DFT (PBEsol) run on monoclinic TaNbO5 [Pm, no. 6], (001) biaxial strain, ε = -0.75% finished: lattice parameter a = 3.811 Å, lattice constant b = 3.827 Å, cell length c = 6.809 Å, density = 6.156 g/cc, average distance from each atom to its closest neighbor = 1.910 Å, smallest first-neighbour distance of niobium = 1.868 Å
DFT (PBE) run on Cr5B3 [I4/mcm], -3.6% uniaxial strain along [001] finished: lattice parameter a = 5.483 Å, cell length c = 9.582 Å, density = 6.742 g/cc, average distance from each atom to its closest neighbor = 2.083 Å, smallest first-neighbour distance of chromium = 2.135 Å, longest Cr–neighbour distance in the first coordination sphere = 2.469 Å [measured: unstrained Cr5B3 (tetragonal, I4/mcm): a = 5.473 Å]
DFT (PBEsol) run on monoclinic Zn4TeSSe2 [Pm, no. 6] finished: lattice parameter a = 6.575 Å, lattice constant b = 4.005 Å, cell length c = 6.937 Å, density = 5.266 g/cc, average distance from each atom to its closest neighbor = 2.400 Å, angle β between the conventional lattice vectors a and c = 90.00 deg
DFT (PBEsol) run on orthorhombic BeVMn [Ama2, no. 40] finished: lattice parameter a = 7.275 Å, lattice constant b = 7.681 Å, cell length c = 4.473 Å, density = 6.106 g/cc, average distance from each atom to its closest neighbor = 2.308 Å, smallest first-neighbour distance of manganese = 2.198 Å
DFT (r2SCAN) run on tetragonal V5B2Si [I4/mcm, no. 140], (001) biaxial strain, ε = -1% finished: lattice parameter a = 5.700 Å, cell length c = 10.77 Å, density = 5.779 g/cc, average distance from each atom to its closest neighbor = 2.164 Å, smallest first-neighbour distance of vanadium = 2.216 Å, longest V–neighbour distance in the first coordination sphere = 2.692 Å [measured: unstrained V5B2Si (T2, I4/mcm): a = 5.81, c = 10.79 Å (X-ray powder diffraction)]
DFT (PBEsol) run on westerveldite (iron arsenide) finished: lattice parameter a = 5.383 Å, lattice constant b = 3.219 Å, cell length c = 5.961 Å, density = 8.410 g/cc, average distance from each atom to its closest neighbor = 2.304 Å, smallest first-neighbour distance of arsenic = 2.304 Å [measured: a = 5.442, b = 3.373, c = 6.028 Å (orthorhombic MnP-type, 300 K, Pnma setting, diffraction, on the paper's own axes), density = 7.86 g/cm³]
DFT (PBEsol) run on monoclinic PbCd5S3Se3 [Cm, no. 8] finished: lattice parameter a = 15.41 Å, lattice constant b = 4.279 Å, cell length c = 10.29 Å, density = 5.508 g/cc, average distance from each atom to its closest neighbor = 2.571 Å, angle β between the conventional lattice vectors a and c = 101.6 deg
DFT (PBE) run on monoclinic YGaAl4N6 [Cm, no. 8], (001) biaxial strain, ε = -0.5% finished: lattice parameter a = 16.98 Å, lattice constant b = 3.229 Å, cell length c = 5.195 Å, density = 4.087 g/cc, average distance from each atom to its closest neighbor = 1.924 Å, smallest first-neighbour distance of yttrium = 2.136 Å
DFT (PBE) run on monoclinic InGaAlN3 [Cm, no. 8] finished: lattice parameter a = 17.14 Å, lattice constant b = 3.291 Å, cell length c = 5.747 Å, density = 5.512 g/cc, average distance from each atom to its closest neighbor = 1.959 Å, angle β between the conventional lattice vectors a and c = 109.5 deg
PBE+D3(BJ) run on hexagonal AlBN2 [P-6m2, no. 187], under 0.5 GPa finished: lattice parameter a = 2.867 Å, density = 2.284 g/cc, average distance from each atom to its closest neighbor = 1.655 Å, smallest first-neighbour distance of aluminum = 1.655 Å, longest Al–neighbour distance in the first coordination sphere = 1.655 Å, dilatation ΔV/V = -2.014 %
DFT (LDA) run on monoclinic Ta3VO10 [Pm, no. 6] finished: lattice parameter a = 3.848 Å, lattice constant b = 3.753 Å, cell length c = 12.61 Å, density = 6.875 g/cc, average distance from each atom to its closest neighbor = 1.844 Å, angle β between the conventional lattice vectors a and c = 90.39 deg
DFT (PBE) run on tetragonal SiWO5 [I4mm, no. 107], under 9 GPa finished: lattice parameter a = 4.903 Å, cell length c = 8.275 Å, density = 4.874 g/cc, average distance from each atom to its closest neighbor = 1.695 Å, average distance from the Si site to its 5 nearest neighbors = 1.686 Å
DFT (PBE) run on hexagonal HfNbN2 [P-6m2, no. 187], (0001) biaxial strain, ε = +1.5% finished: lattice parameter a = 3.099 Å, cell length c = 5.517 Å, density = 10.84 g/cc, average distance from each atom to its closest neighbor = 2.248 Å, smallest first-neighbour distance of hafnium = 2.281 Å, longest Hf–neighbour distance in the first coordination sphere = 2.281 Å
DFT (PBEsol) run on VAl [P-6m2], +1.5% biaxial strain in the (0001) plane finished: lattice parameter a = 2.773 Å, cell length c = 4.347 Å, density = 4.471 g/cc, average distance from each atom to its closest neighbor = 2.699 Å, smallest first-neighbour distance of aluminum = 2.699 Å, longest Al–neighbour distance in the first coordination sphere = 2.773 Å
DFT (PBE) run on tetragonal ordered Zr0.5Ti0.5N [P4/mmm, no. 123], uniaxial strain ∥ [001]: +0.5% finished: lattice parameter a = 3.144 Å, cell length c = 4.452 Å, density = 6.307 g/cc, average distance from each atom to its closest neighbor = 2.223 Å, smallest first-neighbour distance of titanium = 2.223 Å, longest Ti–neighbour distance in the first coordination sphere = 2.226 Å
DFT (PBEsol) run on monoclinic GeSiN2O [Cm, no. 8], uniaxial strain ∥ [100]: +1.5% finished: lattice parameter a = 5.731 Å, lattice constant b = 9.104 Å, cell length c = 5.002 Å, density = 3.684 g/cc, average distance from each atom to its closest neighbor = 1.722 Å, smallest first-neighbour distance of nitrogen = 1.724 Å
DFT (PBEsol) run on Lu2Zn17 [R-3m], +1.6% biaxial strain in the (0001) plane finished: lattice parameter a = 8.890 Å, cell length c = 12.72 Å, density = 8.362 g/cc, average distance from each atom to its closest neighbor = 2.574 Å, smallest first-neighbour distance of zinc = 2.515 Å, longest Zn–neighbour distance in the first coordination sphere = 3.132 Å [measured: unstrained Lu2Zn17 (R-3m): a = 8.922, c = 13.102 Å (diffraction)]
DFT (LDA) run on rhombohedral CoNi3Si8 [R-3m, no. 166], uniaxial strain ∥ [100]: +2% finished: lattice parameter a = 3.819 Å, cell length c = 36.76 Å, density = 5.005 g/cc, average distance from each atom to its closest neighbor = 2.288 Å, smallest first-neighbour distance of silicon = 2.251 Å, longest Si–neighbour distance in the first coordination sphere = 2.693 Å
DFT (LDA) run on orthorhombic ordered Sc0.75In0.25N [Cmmm, no. 65] finished: lattice parameter a = 6.287 Å, lattice constant b = 8.985 Å, cell length c = 3.171 Å, density = 5.667 g/cc, average distance from each atom to its closest neighbor = 2.209 Å
DFT (PBE) run on Mg5Hg3S4Se4 [R3m], -1.5% biaxial strain in the (0001) plane finished: lattice parameter a = 4.144 Å, cell length c = 83.59 Å, density = 4.679 g/cc, average distance from each atom to its closest neighbor = 2.540 Å, smallest first-neighbour distance of magnesium = 2.463 Å, longest Mg–neighbour distance in the first coordination sphere = 2.596 Å
DFT (PBE) run on orthorhombic NdNiGe [Pnma, no. 62] finished: lattice parameter a = 7.243 Å, lattice constant b = 4.353 Å, cell length c = 7.314 Å
DFT (PBE) run on spinel iron chromium sulfide [Fd-3m, no. 227], under 2 GPa finished: lattice parameter a = 9.822 Å, density = 4.039 g/cc, average distance from each atom to its closest neighbor = 2.293 Å, smallest first-neighbour distance of sulfur = 2.257 Å, longest S–neighbour distance in the first coordination sphere = 2.382 Å, dilatation ΔV/V = -2.237 % [measured: FeCr2S4 (daubréelite, Fd-3m) at ambient pressure: density = 3.81 g/cm³ (measured density, natural mineral); FeCr2S4 (spinel, Fd-3m) at ambient pressure: a = 9.995 Å]
DFT (PBEsol) run on monoclinic Li6NbAsO8 [P2, no. 3], uniaxial strain ∥ [010]: +3% finished: lattice parameter a = 4.957 Å, lattice constant b = 6.115 Å, cell length c = 5.027 Å, density = 3.870 g/cc, average distance from each atom to its closest neighbor = 1.933 Å, smallest first-neighbour distance of lithium = 1.977 Å
DFT (PBE) run on tetragonal BaCaTi2O6 [P4mm, no. 99], uniaxial strain ∥ [110]: -1% finished: lattice parameter a = 3.876 Å, cell length c = 8.750 Å, density = 4.664 g/cc, average distance from each atom to its closest neighbor = 2.024 Å, smallest first-neighbour distance of calcium = 2.448 Å, longest Ca–neighbour distance in the first coordination sphere = 2.789 Å